Fe₂BP₃O₁₂ (P6₃/m) was studied in optB88-vdW, where its atomic volume equals 11.6 Å^3/atom. Experiment gives Fe2BP3O12 (P63/m) a volume of 11.52 Å³/atom (293 K, diffraction).